DFT results

Calculations on NaAg3ZrSe4 in P-43m (+2% biaxial strain in the (111) plane, other dimensions held) with DFT (PBEsol) (remark: without LO-TO splitting) yield an ω$_{max}$(Γ) of 270 cm-1.
Calculations on rhombohedral Mg$_{2}$Cd$_{2}$HgTe$_{5}$ in R3m, #160 with HSE06 hybrid DFT yield a unit cell dimension a of 4.619 Å, a c of 56.35 Å, a density of 5.321 g/cm^3, a mean nearest-neighbour distance of 2.817 Å, a shortest bond length from Cd to its first coordination sphere of 2.834 Å and a longest Cd bond length in the first coordination shell of 2.849 Å.
With MACE-MPA-0 (machine-learned potential), we obtain for RbInSnBr6 in P312 a G$_{VRH}$ of 3.88 GPa, a Young's modulus E in the Hill approximation of 10.35 GPa, an elastic stiffness constant C$_{11}$ of 22.06 GPa, an elastic stiffness constant C$_{12}$ of 14.34 GPa, an elastic stiffness constant C$_{13}$ of 7.16 GPa and an elastic stiffness constant C$_{33}$ of 8.77 GPa.
Calculations on orthorhombic ScPdGa in Cmcm, #63 with DFT-LDA yield a mean atomic volume of 16 Å³ per atom.
Calculations on orthorhombic GaAl$_{3}$AsP$_{2}$Sb in Amm2, #38 with GFN1-xTB (tight binding) yield a compression modulus of 69 GPa.
Calculations on monoclinic Sr$_{3}$FeCu$_{2}$O$_{6}$ in C2/m, #12 with HSE06 hybrid DFT yield an E$_{f}$ of -1.9 eV/atom.
When Pd3Sn (Pm-3m) is measured, the volume is 15.61 Å³/atom (diffraction). Calculations on tetragonal Pd$_{3}$Sn in I4/mmm, #139 with optB88-vdW yield a mean atomic volume of 17 Å³ per atom.
Calculations on trigonal Li$_{2}$Nb$_{2}$Se$_{3}$S in P3m1, #156 (uniaxial strain ε = +3% along [11$\bar{2}$0]) with HSE06 hybrid DFT yield a calculated E$_{g}$ (direct) of 1.352 eV, an E$_{strained}$ − E$_{unstrained}$ of 7.243 meV/atom and a uniaxial stress (tension positive) of 4.364 GPa.
Calculations on NaLiTe in P4/nmm with PET-OMAD-S (machine-learned potential) yield a lowest ω$_{opt}$(Γ) (< 0 if imaginary) of 68.52 cm-1, an average κ$_{L}$ at 300 K of 2.072 W m⁻¹ K⁻¹, a basal-plane (⊥ c) lattice thermal conductivity at T = 300 K of 2.218 W m⁻¹ K⁻¹, a phonon thermal conductivity along the c-axis at 300 K of 1.782 W m⁻¹ K⁻¹ and an isotopically pure lattice thermal conductivity κ$_{pure}$ at 300 K, averaged over x, y and z of 2.140 W m⁻¹ K⁻¹.
Calculations on tetragonal RbKAg$_{2}$Se$_{2}$ in P4mm, #99 with r2SCAN meta-GGA yield a mean atomic volume of 27 Å³ per atom.
Calculations on rhombohedral Na$_{3}$ZnF$_{6}$ in R3, #146 with BEEF-vdW yield an E$_{f}$ of -2.5 eV/atom.
Calculations on Mg4IrCu in I422 (at 2.5 GPa) with r2SCAN meta-GGA yield a change in cell volume of -3.148 %.
With r2SCAN+D3(BJ), we obtain for trigonal Sn$_{2}$S$_{2}$SeTe in P3m1, #156 (uniaxial strain ε = -1% along [1$\bar{1}$00]) a DOS within ~0.2 eV of E$_{F}$ of 0.186 states/eV per atom, an E$_{strained}$ − E$_{unstrained}$ of 0.593 meV/atom and a uniaxial stress (tension positive) of -0.816 GPa.
Calculations on orthorhombic WNbMo$_{6}$ in Amm2, #38 with SOGGA yield a DOS within ~0.2 eV of E$_{F}$ of 0.553 states/eV per atom.
With r2SCAN meta-GGA, we obtain for monoclinic Ca$_{5}$As$_{8}$ in C2/m, #12 a reciprocal of the direction-averaged inverse hole effective mass of 0.300 mₑ and a highest Gamma-point phonon wavenumber of the calculated cell of 266.4 cm-1.
With r2SCAN+D3(BJ), we obtain for tetragonal SeO$_{2}$ in P4$_{2}$/mbc, #135 (-1% biaxial strain parallel to (001)) a lattice strain Δd/d$_{0}$ of the (001) planes of 0.089 %.